Task: estimate the PET-MAD-S 1.6 (machine-learned potential) result for HfZr<sub>3</sub>P<sub>4</sub> [P-3m1].
Answer: V/N 18.5 Å³/atom

Task: estimate the hybrid DFT (HSE06) result for TlAlPo2 [I4/mcm] (+3% biaxial strain in the (001) plane).
Answer: V/N 35.3 Å³/atom

Q: What does r²SCAN+D3(BJ) give for Sb2Se3S [Cm]?
A: The V/N is 26.6 Å³/atom.

Q: What does OFR2 give for Ti<sub>3</sub>AsO<sub>2</sub> [P-3m1]?
A: The V/N is 11.8 Å³/atom.

Task: estimate the N12 result for UAsSe [P4/nmm].
Answer: V/N 21.1 Å³/atom
As measured, it has a volume of 22.11 Å³/atom (diffraction).

Task: estimate the SevenNet-0+D3(BJ) (machine-learned potential) result for Cd<sub>3</sub>ZnS<sub>3</sub>Te [P3m1].
Answer: V/N 25.8 Å³/atom

Task: estimate the DFT (LDA) result for Ba<sub>2</sub>HfGeO<sub>6</sub> [P4/mmm].
Answer: V/N 12.8 Å³/atom

Task: estimate the HISS result for Gd6GeTe3Se2 [C2/m] (remark: not the ground state).
Answer: V/N 27.7 Å³/atom

Q: What does optB88-vdW give for B2 PdAl (+1.6% biaxial strain in the (001) plane) (remark: doubtful: the k-mesh, or the interpolation on it, may be too coarse)?
A: The V/N is 14.8 Å³/atom.

Q: What does PET-OMat-S (machine-learned potential) give for Cd<sub>3</sub>Be<sub>2</sub>Se<sub>5</sub> [Imm2]?
A: The V/N is 24.2 Å³/atom.

Task: estimate the hybrid DFT (HSE06) result for Ca<sub>6</sub>IrO [P-31m].
Answer: V/N 32.4 Å³/atom

Q: What does DFT (r2SCAN) give for La<sub>3</sub>Ga<sub>4</sub> [Immm]?
A: The V/N is 26.3 Å³/atom.

Task: estimate the HSE06+D3 result for C<sub>6</sub>H<sub>6</sub>AlIO<sub>2</sub> [P-1] (at 2 GPa).
Answer: V/N 11.0 Å³/atom

Task: estimate the r²SCAN+D3(BJ) result for SiCl<sub>2</sub>F<sub>3</sub>I [Cmce] (at 1 GPa).
Answer: V/N 21.0 Å³/atom

Task: estimate the DFT (r2SCAN) result for Ba<sub>2</sub>Cu<sub>2</sub>AsSbF<sub>2</sub> [P4mm].
Answer: V/N 21.7 Å³/atom

Q: What does r²SCAN+rVV10 give for PbGe<sub>3</sub>SSe<sub>3</sub> [Cm] (-2.25% uniaxial strain along [010])?
A: The V/N is 24.0 Å³/atom.

Task: estimate the DFT (PBEsol) result for Hg<sub>2</sub>Cd<sub>4</sub>S<sub>3</sub>Se<sub>3</sub> [P3m1] (at 2 GPa).
Answer: V/N 25.7 Å³/atom

Task: estimate the MACE-MPA-0 (machine-learned potential) result for tetragonal bilayer strontium ruthenate (-1% biaxial strain in the (110) plane).
Answer: V/N 13.4 Å³/atom
Measurements on unstrained Sr3Ru2O7 (I4/mmm) find a volume of 12.96 Å³/atom (diffraction).

Task: estimate the DFT (r2SCAN) result for Ga<sub>3</sub>BiTe<sub>2</sub> [I4/mmm].
Answer: V/N 25.5 Å³/atom

Q: What does PET-OMat-S (machine-learned potential) give for Hf<sub>3</sub>ZrC<sub>2</sub>S<sub>2</sub> [P-6m2] (P-6m2 order with 20% unlike pairs)?
A: The V/N is 15.1 Å³/atom.

Task: estimate the DFT (r2SCAN) result for NbVFe<sub>6</sub> [P-6m2] (remark: doubtful: it relaxed to a cell whose proportions differ from the given one's by over 8%).
Answer: V/N 12.8 Å³/atom

Q: What does DFT (PBEsol) give for Co6ZnGe [P4/mmm] (spins ferromagnetic)?
A: The V/N is 11.0 Å³/atom.

Task: estimate the r²SCAN+D3(BJ) result for C<sub>2</sub>H<sub>4</sub>O<sub>2</sub>SSe [Pc] (-2% uniaxial strain along [010]).
Answer: V/N 11.4 Å³/atom
When unstrained C2H4O2SSe (Pc) is measured, the volume is 11.87 Å³/atom (173 K, diffraction).

Task: estimate the rev-vdW-DF2 result for CuAlOSe [P4/nmm] (at 2 GPa).
Answer: V/N 13.5 Å³/atom